Calculated properties

Compound, Symmetry, Case, Method, Remark, Result, experiment
IrNi, Pmmn, -, r²SCAN, -, "near-Fermi-level density of states (DOS, window half-width ≈ 0.4 eV) 1.369 states/eV per atom", -
Cs2CoS2F, P-3m1, -, DD-r2SCANH, -, calculated widest gap in the density of states around EF 2.333 eV; calculated energy gap between occupied and unoccupied states 2.333 eV, -
V5Sb4, I4/m, "Nb on the vanadium site (12-fold site), 1 of 15 replaced", r²SCAN, -, ΔE_sub -0.22 eV, -
2H-tungsten ditelluride, -, "As on the Te site, 1 of 16 replaced", r2SCAN+rVV10, -, calculated widest gap in the density of states around EF 0.606 eV; calculated energy gap between occupied and unoccupied states 0.000 eV, "WTe2 (1T' monolayer, Pmn21): band gap 0.06 eV (monolayer, film, ARPES)"
tetragonal zirconia, -, "Au on the Zr site, 1 of 16 replaced", r²SCAN, doubtful, calculated widest gap in the density of states around EF 1.880 eV, "undoped ZrO2 (tetragonal, P42/nmc): band gap 5.8 eV"
LuYO4, Cm, -, r2SCAN+D3(BJ)-ATM, -, volume per atom 12.4 Å3/atom, -
(100) LiMgBN2 surface, I-4m2, 7.6 Å thin film, HSE, -, electron affinity 1.91 eV, -
(100) Cs2TlVSe4 surface, I-42m, 8.4 Å thin film, r²SCAN, -, E_vac − E_VBM 5.43 eV, -
(10-10) ZrTiSn surface, P-62m, 19.3 Å thin film, r2SCAN+SOC, doubtful: it includes the strain energy of another functional's geometry, surface energy σ 2.01 J/m^2, -
HfPt2Ni, P4/mmm, "Sc on the Hf site, 1 of 8 replaced", r²SCAN, -, ΔE_sub -0.38 eV, -
Sb2AsS2, C2/m, "Pb on the As site, 1 of 6 replaced", rVV10, -, "near-Fermi-level density of states (DOS, window half-width ≈ 0.4 eV) 0.223 states/eV per atom", -
(11-20) Ba2Pt surface, R-3m, 6.8 Å thin film, r²SCAN, -, surface energy σ 0.52 J/m^2, -
YGaCl4, C2/m, -, rVV10, -, incompressibility 17 GPa, -
Mg2LaSi2, I4/mmm, -, AM05, -, "near-Fermi-level density of states (DOS, window half-width ≈ 0.4 eV) 0.444 states/eV per atom", -
LuTeH, P-6m2, -, SevenNet-l3i5 (machine-learned potential), -, polycrystalline shear modulus in the Voigt-Reuss-Hill approximation 64.07 GPa; E_VRH 155.2 GPa; elastic tensor component C11 171.9 GPa; elastic tensor component C12 48.38 GPa; elastic tensor component C13 47.07 GPa; elastic tensor component C33 178.2 GPa, -
InSe, -, sheet, vdW-DF-C09, -, electron affinity 4.46 eV, -
Nb5SnGe2, Fmmm, "W on the Nb site (site 2 of 3), 1 of 20 replaced", SOGGA, -, "near-Fermi-level density of states (DOS, window half-width ≈ 0.4 eV) 0.498 states/eV per atom", -
SrAgIn2Sn, I4mm, "neutral Sr vacancy, 25-atom supercell", GGA-PBEsol, -, "near-Fermi-level density of states (DOS, window half-width ≈ 0.4 eV) 0.320 states/eV per atom", -
(100) Ga4AlN3P2 surface, C2, 3.8 Å thin film, optB88-vdW, doubtful: the gap is so narrow that the bands may be crossed or inverted, calculated Eg^dir 0.216 eV, -
Na2Cu3Ge4O12, P-1, "Sb on the Ge site (5-fold site), 1 of 8 replaced", GGA-PBEsol, not the ground state, total magnetization of the cell 5 Bohr magnetons; largest local spin magnetic moment μ_spin 0.574 Bohr magnetons, -
In2PSb, Cm, "(010) surface, 10.9 Å film", LDA, -, electron affinity 4.17 eV, -
Ti4WCo3, P4/mmm, "(110) surface, 8.5 Å film", GGA-PBEsol, -, "near-Fermi-level density of states (DOS, window half-width ≈ 0.2 eV) 0.979 states/eV per atom", -
MgB2F8, C2/m, -, rVV10, without LO-TO splitting, highest phonon wavenumber at q = 0 (without LO–TO splitting) 1177 cm⁻¹, -
(010) MgZr3Pt2PdAl2 surface, Amm2, 6.2 Å thin film, LDA, -, workfunction 3.52 eV, -
(001) CsAuSe2S surface, C2/c, 3.5 Å thin film, r²SCAN, -, E_vac − E_VBM 5.00 eV, -
(11-20) ordered In0.75Al0.25As surface, P3m1, 6.3 Å thin film, r2SCAN+rVV10, -, calculated Eg^dir 1.281 eV, -
CsK2ScP2O8, P-3m1, "neutral K vacancy, 28-atom supercell", r²SCAN, -, calculated widest gap in the density of states around EF 4.713 eV; calculated energy gap between occupied and unoccupied states 0.000 eV, -
indium niobate, C2/m, -, HSE, -, calculated electronic band gap 5.15 eV, -
(110) NaTaN2 surface, I-42d, 15.0 Å thin film, r²SCAN, -, surface energy σ 2.01 J/m^2, -
Mn4C, Pm-3m, "neutral Mn vacancy (12-fold site), 40-atom supercell", r2SCAN+rVV10, -, "near-Fermi-level density of states (DOS, window half-width ≈ 0.4 eV) 0.741 states/eV per atom; spin polarization near EF -30.89 %; total magnetization of the cell 95.06 Bohr magnetons; largest local spin magnetic moment μ_spin 3.992 Bohr magnetons", -
Sr3SeTe2, C2/m, "P on the Se site, 1 of 5 replaced", r²SCAN, -, total magnetization of the cell 0.999 Bohr magnetons; largest local spin magnetic moment μ_spin 0.315 Bohr magnetons, -
Si2Se, -, "Bi on the Se site in a sheet, 1 of 16 replaced", HSE, -, ΔE_sub 1.47 eV, -